Calculated properties

Mg1 P1 Sb1 Si1 (space group Cc)
functional: DFT-PBEsol
remark: doubtful
average high-frequency dielectric constant: 11.61
directionally averaged long-wavelength refractive index: 3.407

cadmium gallium selenide (CdGa₂Se₄) (space group P4̄2m)
functional: PBEsol+D3(BJ)
cell volume per atom: 24 Å3/atom
experiment: CdGa2Se4 (I-4): volume 25.28 Å³/atom (diffraction)

orthorhombic LaScO₃ (space group Pnma)
functional: SCAN+rVV10
calculated band gap: 4.6 eV
experiment: band gap 6.0 eV (onset of optical conductivity)

vanadium gallium fluoride (VGaF₃) (space group Pm3̄m)
functional: DFT-PBEsol
remark: doubtful: two programs disagree under PBEsol
maximum zone-centre vibrational frequency of the computational cell: 466.4 cm⁻¹